Gd7Pd3 (P63mc): theory against experiment

Volume. Measurements give 27.07 Å³/atom (diffraction). Calculations give 27.83 Å³/atom with DFT (PBE) and 27.68 Å³/atom with r2SCAN meta-GGA.